carobbiite (KF), +2% (001) biaxial strain
functional: DFT-PBEsol
remark: without LO-TO splitting
top zone-centre optical mode: 198 cm^-1
experiment: unstrained KF (Fm-3m): highest zone-centre phonon 185.8 cm⁻¹